Calculated properties

* CdSbS2Br [C2/m], Na substituting for Cd (next to 4 Br and 2 S), 1 in 6: PBEsol energy of substitution -0.04 eV
* In3Ga3P5As [P3m1, no. 156]: LDA calculated highest occupied to lowest unoccupied eigenvalue gap 0.000 eV
* ordered Ga0.6Al0.4As [Imm2, no. 44], (100) face, d_slab = 8.1 Å: HSE06@PBE calculated smallest direct gap 1.753 eV [experiment: Ga0.6Al0.4As (alloy, F-43m): band gap = 1.92 eV (film, 296 K, band-edge photoluminescence peak energy, composition by AES)]
* NbSi2C3 [P3m1, no. 156], (11-20) face, d_slab = 4.7 Å: LDA density of states within about 0.2 eV of the Fermi energy 0.239 states/eV per atom
* CoCu3 [R-3m, no. 166], (11-20) face, d_slab = 5.0 Å: PBEsol work function Φ 4.52 eV
* CdCoSn2O6 [R3]: SevenNet-0 (machine-learned potential) polycrystalline shear wave velocity 2.433 km/s, Debye temperature (elastic) 350.8 K
* Ti2Nb2C3N [I4/mmm, no. 139]: MS2 (remark: doubtful: it includes the strain energy of another functional's geometry) formation energy from the elements -0.97 eV/atom
* TiO2 [Pnma, no. 62], (001) face, d_slab = 13.5 Å: WC (remark: doubtful: it includes the strain energy of another functional's geometry) specific surface energy 0.82 J/m2 [experiment: TiO2 (rutile, P42/mnm): mean surface energy = 2.2 J/m² (calorimetry)]
* ordered Al0.25In0.75As [P-43m, no. 215]: PBEsol formation energy from the elements -0.25 eV/atom
* rock-salt LaSb [Fm-3m, no. 225], (110) face, d_slab = 6.8 Å: r²SCAN calculated Eg 0.00 eV [experiment: bulk LaSb (NaCl type, Fm-3m): band gap = 0 eV (a metal, no gap)]
* In2AlP3 [P3m1, no. 156], neutral Al vacancy (V(Al)), vs. pure elements, 24 atoms/cell: SevenNet-l3i5 (machine-learned potential) ΔEf 3.88 eV
* Cr3Si [Pm-3n, no. 223], Ge-for-Si substitution (Ge(Si)), 1 out of 8: PBEsol density of states within about 0.4 eV of the Fermi energy 0.683 states/eV per atom
* CoNiGeSi [Pmc21, no. 26]: PET-OMat-S (machine-learned potential) Hill shear modulus 69.47 GPa, Young's modulus E in the Hill approximation 182.2 GPa
* ordered GeS0.5Se0.5 [Pm, no. 6], As-for-Se substitution (As(Se)) (site 2 of 3), 12.5% As-doped: LDA (remark: doubtful: it relaxed to a cell whose proportions differ from the given one's by over 8%) calculated widest gap in the density of states around EF 0.412 eV, calculated highest occupied to lowest unoccupied eigenvalue gap 0.000 eV [experiment: undoped GeS0.5Se0.5 (alloy, Pnma): band gap = 1.38 eV (polarised absorption and photoreflectance)]
* PtPdSi2 [Pmc21], (010) surface, 6.1 Å film: LDA density of states within about 0.2 eV of the Fermi energy 0.465 states/eV per atom
* tetragonal WSi2, Sn-for-Si substitution (Sn(Si)), 5.56% Sn doping, +2% biaxial strain in the (001) plane: PBEsol density of states within about 0.4 eV of the Fermi energy 0.137 states/eV per atom